Calculations on LiHNb2O6 (R3) (under 6 GPa) with PBEsol yield a volume per atom of 9 A^3/atom.

Calculations on MnAuKS2 (I-4m2) with PET-OMat-S (machine-learned potential) (remark: not the ground state) yield an E_form of -0.6 eV per atom.

With MACE-MPA-0 (machine-learned potential), we obtain for HfWCr2N4 (P3m1) a lowest ω_opt(Γ) (< 0 if imaginary) of 42.52 cm^-1.

With AM05, we obtain for CaBi2SnO6 (R-3) an effective mass of electrons of 0.58 mₑ.

Calculations on Sr2NaO6Cl (Fm-3m) with PBE yield an effective mass of electrons of 0.54 mₑ.

With vdW-DF, we obtain for thortveitite-type V2Mn2O7 ([010] axis strained uniaxially by -1.2%) a volume per atom of 13 A^3/atom. In the lab, unstrained V2Mn2O7 (C2/m) shows a volume of 12.85 Å³/atom (diffraction).

With PBE, we obtain for AlSc2YN4 (C2/m) (biaxial ε∥ = +2%, (100) plane) a strain energy Es of 11.28 meV atom⁻¹ and an average of the two in-plane principal stresses (tension taken as positive) of 7.593 GPa.

With MACE-MPA-0 (machine-learned potential), we obtain for half-Heusler BiMgLi (F-43m) a lowest ω_opt(Γ) (< 0 if imaginary) of 187.5 cm^-1.